crystal	space group	system	theory	remark	result	lab value
α-cristobalite GeO2	P41212	In substituting for Ge, 1 in 8	r²SCAN	-	cell parameter a 5.102 Å; c 6.929 Å; average nearest-neighbor distance at the 4-coordinate dopant site 2.041 Å; ΔV/V (per-atom volumes) 1.872 %	-
BaIrP	P213	Se substituting for P, 1 in 8	r²SCAN	-	cell parameter a 6.526 Å; average nearest-neighbor distance at the 3-coordinate dopant site 2.490 Å; ΔV/V (per-atom volumes) 1.133 %	-
ZnSnBi2	I-42d	-	r²SCAN	-	cell parameter a 6.505 Å; c 13.12 Å; mass density 7.203 g/cc; mean NN distance 2.777 Å; separation of the closest pair of atoms 2.726 Å	-
Hf4NiSi	I422	Mn substituting for Ni, 1 in 4	r²SCAN	-	cell parameter a 6.420 Å; c 5.321 Å; average nearest-neighbor distance at the 10-coordinate dopant site 2.711 Å; ΔV/V (per-atom volumes) 0.160 %	-
Zr2V3Ir	P63/mmc	-	r²SCAN	-	cell parameter a 5.194 Å; c 8.476 Å; mass density 8.847 g/cc; mean NN distance 2.709 Å; separation of the closest pair of atoms 2.545 Å	-
MgGa$_2$Se$_3$Te	C2, no. 5	-	HSE06	-	cell parameter a 8.235 Å; cell parameter along the b axis 11.08 Å; c 8.408 Å; mass density 4.576 g/cc; mean NN distance 2.478 Å; conventional-cell β 90.92 deg	-
GaAl3As4	R3m	under -2% of biaxial strain in the (0001) plane ({111} on the underlying cubic axes)	PBEsol	-	cell parameter a 3.934 Å; c 39.75 Å	-
alpha-PbO	P4/nmm	Ni substituting for Pb, 1 in 16	r2SCAN+rVV10	-	cell parameter a 3.954 Å; c 5.020 Å; average nearest-neighbor distance at the 4-coordinate dopant site 1.871 Å; ΔV/V (per-atom volumes) -1.322 %	-
PuSbTe	P4/nmm	-	PBEsol	-	cell parameter a 4.265 Å; c 8.797 Å; mass density 10.24 g/cc; mean NN distance 3.072 Å; separation of the closest pair of atoms 3.016 Å	-
AgTl2CrCl6	C2/m	-	PBEsol	-	cell parameter a 11.96 Å; cell parameter along the b axis 6.892 Å; c 7.137 Å; mass density 5.431 g/cc; mean NN distance 2.531 Å; conventional-cell β 125.7 deg	-
ordered Ba$_{0.5}$Sr$_{0.5}$FeO$_3$	P4/mmm, no. 123	-	r²SCAN	-	cell parameter a 3.887 Å; c 7.765 Å	-
BaNi$_2$Al$_9$	P6/mmm, no. 191	$\mathrm{Sn_{Al}}$ (2-fold site), 1 in 18	r²SCAN	-	cell parameter a 7.973 Å; c 3.974 Å; average nearest-neighbor distance at the 2-coordinate dopant site 2.409 Å; ΔV/V (per-atom volumes) 2.688 %	-
PdAuAg$_6$	P-6m2, no. 187	$\mathrm{Zn_{Au}}$, 1 in 6	r²SCAN	-	cell parameter a 5.751 Å; c 4.720 Å; average nearest-neighbor distance at the 12-coordinate dopant site 2.851 Å; ΔV/V (per-atom volumes) -0.454 %	-
BaSb$_2$B$_2$O$_7$	R32, no. 155	$\mathrm{Ge_{Sb}}$, 1 in 8	r²SCAN	-	cell parameter a 5.087 Å; c 22.05 Å; average nearest-neighbor distance at the 3-coordinate dopant site 1.773 Å; ΔV/V (per-atom volumes) -0.479 %	-
Pd$_5$Cu$_2$Sb	Fmmm, no. 69	$\mathrm{Ni_{Cu}}$, 1 in 8	r²SCAN	-	cell parameter a 9.207 Å; cell parameter along the b axis 9.199 Å; c 11.41 Å; average nearest-neighbor distance at the 9-coordinate dopant site 2.554 Å; ΔV/V (per-atom volumes) 0.115 %	-
Ni3Cu	C2/m	-	PBEsol	-	cell parameter a 8.170 Å; cell parameter along the b axis 2.460 Å; c 4.277 Å	-
Au$_5$SiSb	P4/mmm, no. 123	$\mathrm{Ga_{Au}}$ (12-fold site), 1 in 20	r²SCAN	-	cell parameter a 4.310 Å; c 7.107 Å; average nearest-neighbor distance at the 12-coordinate dopant site 3.037 Å; ΔV/V (per-atom volumes) 0.345 %	-
AlB2-type niobium diboride	-	$\mathrm{Y_{Nb}}$, 1 in 8	r²SCAN	-	cell parameter a 3.118 Å; c 3.387 Å; average nearest-neighbor distance at the 12-coordinate dopant site 2.511 Å; ΔV/V (per-atom volumes) 2.950 %	-
Sr6TiO8	Fm-3m	-	HSE06	-	cell parameter a 10.03 Å; mass density 4.623 g/cc; mean NN distance 2.284 Å; avg. distance from Sr to its 6 NNs 2.537 Å	-
Sb2NiCS2	Cm	-	PBEsol	-	cell parameter a 6.075 Å; cell parameter along the b axis 3.488 Å; c 10.22 Å; mass density 5.801 g/cc; mean NN distance 2.278 Å; avg. distance from Ni to its 4 NNs 2.157 Å	-
manganese monoboride (MnB)	Cmcm, no. 63	-	r²SCAN	-	cell parameter a 2.973 Å; cell parameter along the b axis 7.623 Å; c 2.945 Å	a = 3.01, b = 7.639, c = 2.942 Å (single crystal, single-crystal X-ray diffraction, on the paper's own axes)
ordered Ga$_{0.625}$Al$_{0.375}$P$_{0.375}$As$_{0.625}$	P3m1, no. 156	$\mathrm{Si_{Ga}}$ (site 1 of 5), 1 in 15	r²SCAN	-	cell parameter a 3.950 Å; c 25.88 Å; average nearest-neighbor distance at the 4-coordinate dopant site 2.341 Å; ΔV/V (per-atom volumes) -0.108 %	-
weberite-type MgAg$_2$GaF$_7$	-	-	HSE06	-	cell parameter a 7.309 Å; cell parameter along the b axis 10.28 Å; c 7.770 Å	a = 7.257, b = 10.21, c = 7.664 Å (powder, on the paper's own axes)
Nb5CrCN5	Pm	Ta substituting for Nb (site 2 of 5), 1 in 10	r²SCAN	not the ground state	cell parameter a 4.375 Å; cell parameter along the b axis 4.377 Å; c 7.005 Å; average nearest-neighbor distance at the 6-coordinate dopant site 2.204 Å; ΔV/V (per-atom volumes) -0.098 %	-